First-principles data

LDA gives K2SrTa2O7 (I4/mmm, No. 139) (under 3 GPa pressure) a volume of 13.4 Å³/atom. Experiment gives K2SrTa2O7 (I4/mmm) at ambient pressure a volume of 14.42 Å³/atom (diffraction).
PBEsol predicts that epsilon-Au3In (-1.5% (001) biaxial strain) has a volume of 17.7 Å³/atom. Measurements on unstrained Au3In (Pmmn) find a volume of 17.98 Å³/atom (diffraction).